{"formula": "molybdenum trisulphide (MoS₃)", "case": "2D sheet, +0.5% biaxial strain in its plane", "xc": "DFT (LDA)", "valence band maximum below the vacuum level [eV]": 6.3}
{"formula": "3R-molybdenum(IV) sulfide", "case": "-0.75% biaxial strain in the (0001) plane", "xc": "PBE0@PBE", "calculated min. direct gap [eV]": 3.051}
{"formula": "β-moly disilicide", "sg": "P6₂22, hexagonal", "xc": "DFT-r2SCAN", "calculated min. direct gap [eV]": 0.691}
{"formula": "LaGe₂TaO₆", "sg": "P4/mmm, tetragonal", "xc": "DFT-PBEsol", "formation energy per atom [eV per atom]": -1.6}
{"formula": "nickel monoxide (NiO)", "sg": "R3̄m, rhombohedral", "xc": "mBJ", "calculated electronic band gap [eV]": 4.5, "measured": "band gap = 4.0 eV (powder, O K-edge x-ray emission and absorption)"}
{"formula": "TaWRu₂", "sg": "Pmmm, orthorhombic", "case": "at 15 GPa", "xc": "DFT (LDA)", "mean density of states in a window of roughly ±0.2 eV centred on EF [states/eV per atom]": 0.952, "mean magnitude of the group velocity on the Fermi surface [10⁵ m/s]": 4.683}
{"formula": "HfZrPtAl", "sg": "F4̄3m, cubic", "case": "on the lattice of HfZrNiAl", "xc": "DFT-r2SCAN", "calculated electronic band gap [eV]": 0.0}
{"formula": "In₆CrSn₂O₉", "sg": "Fm3̄m, cubic", "xc": "PBE+U", "total magnetic moment per atom [Bohr magnetons per atom]": 0.2}
{"formula": "sodium manganese(III) oxide (NaMnO₂)", "sg": "P1̄, triclinic", "case": "-1.2% biaxial strain in the (001) plane", "xc": "PET-OMat-S (machine-learned potential)", "ΔE vs. the undeformed cell [meV per atom]": 2.574, "avg. in-plane stress (+ = tension) [GPa]": -3.115}
{"formula": "WMo", "sg": "Ama2", "case": "+2.4% uniaxial strain along [010], other dimensions held", "xc": "PET-OMat-S (machine-learned potential)", "ΔE vs. the undeformed cell [meV per atom]": 10.92, "σ (uniaxial, tension positive) [GPa]": 8.760}
{"formula": "ordered ReS₀.₅Te₁.₅", "sg": "P3̄m1, trigonal", "xc": "DFT (LDA)", "formation energy per atom [eV per atom]": 0.0}
{"formula": "V6AlSiC4", "sg": "P-6m2", "xc": "DFT (LDA)", "remark": "doubtful: it includes the strain energy of another functional's geometry", "formation energy per atom [eV per atom]": -0.6}
{"formula": "lithia (Li₂O)", "sg": "Pn3̄m, cubic", "xc": "PET-OMat-S (machine-learned potential)", "remark": "doubtful: the cell is unstable against strain in DFT", "C11 [GPa]": 54.30, "C12 [GPa]": 56.27, "C44 [GPa]": 28.24}
{"formula": "BeHg₂Cd₂Te₅", "sg": "R3m, rhombohedral", "xc": "PBEsol+D3(BJ)", "electron effective mass m* [m0]": 0.05}
{"formula": "ZrTiGeSi3", "sg": "C2", "xc": "DFT-r2SCAN", "remark": "doubtful: it includes the strain energy of another functional's geometry", "formation energy per atom [eV per atom]": -0.5}
{"formula": "Mo2CoNiP2", "sg": "P-62m", "case": "+1% biaxial strain in the (0001) plane", "xc": "DFT-PBE", "lattice strain perpendicular to the (0001) planes [%]": -0.939}